Simulation summary

Ni5In3 (Cmmm, no. 65), +0.8% biaxial strain in the (010) plane by DFT-HSE06 => strain energy per atom 0.997 meV per atom, mean in-plane stress (negative in compression) 1.142 GPa
Y4Cu4Se3STe4 (Pm, no. 6) by DFT-PBEsol => lowest zone-centre optic mode frequency (negative when imaginary) 26.91 cm-1
Ag2AuSb4 (C2/m) by optB88-vdW (remark: doubtful: it includes the strain energy of another functional's geometry) => formation energy from the elements 0.1 eV per atom
Mo4IrRhNi2 (P4/mmm, no. 123) by DFT-r2SCAN => calculated density 11.97 g cm⁻³, average nearest-neighbor distance 2.650 Å, cell length a 3.748 Å, unit-cell parameter c 7.866 Å, mean bond length between the Ni site and its 12 nearest neighbours 2.694 Å
LuScCu2O2Se2 (P4mm, no. 99) by DFT-HSE06 => calculated band gap 2.3 eV
Ta2O5 (C2/m, no. 12), -2.25% biaxial strain in the (010) plane by LAK => electron effective mass 0.72 m0
Cr4InTe8 (F-43m, no. 216), spins up-up-down-down by DFT-PBEsol => net magnetic moment μ 0.0 μB/atom
A15-type V3Ge by DFT (LDA) => V/N 13 Å³/atom; vs measured: volume 13.55 Å³/atom (diffraction)
Ba2ZnS3 (Pnma, no. 62) by evGW0@r2SCAN => calculated band gap 3.4 eV; vs measured: band gap 3.18 eV (powder, optical absorption spectrum)
CaZrO3 (Amm2, no. 38) by M05-2X => photon energy at which the absorption coefficient reaches 10 μm⁻¹ 9.131 eV, reflectivity at 589 nm 8.201 %, index of refraction at 589 nm 1.803, absorption index k at 589 nm 0.000, index of refraction at 193 nm 1.988, absorption index k at 193 nm 0.000; vs measured: CaZrO3 (orthorhombic perovskite, Pnma): refractive index 2.05 (at 589 nm, least principal value)
L10 PdFe (P4/mmm, no. 123) by LAK (remark: not the ground state) => net magnetic moment μ 0.0 μB/atom; vs measured: Fe0.5Pd0.5 (alloy, Fm-3m): saturation moment per atom 1.604 μB
CoPtPd2 (Pmm2, no. 25) by DFT-PBEsol => polycrystalline Poisson's ratio ν (Hill average) 0.324, longitudinal wave velocity of the polycrystalline aggregate 4.970 km/s, v_t (polycrystal) 2.537 km/s, Debye temperature from elastic constants 352.6 K
Ni2AgCu2Al5 (C2/m, no. 12), +1.2% biaxial strain in the (010) plane by SevenNet-0 (machine-learned potential) => strain energy per atom 1.866 meV per atom, mean in-plane stress (negative in compression) 1.688 GPa
Zr2V6SiGe3 (C2, no. 5) by MACE-MPA-0 (machine-learned potential) (remark: without LO-TO splitting) => ω_max(Γ) 321 cm-1
Cr5B3 (I4/mcm, no. 140) by DFT-HSE06 => V/N 9 Å³/atom; vs measured: volume 9.91 Å³/atom (diffraction)
HfAg8 (I4/mmm) by SevenNet-0 (machine-learned potential) (remark: without LO-TO splitting) => ω_max(Γ) 139 cm-1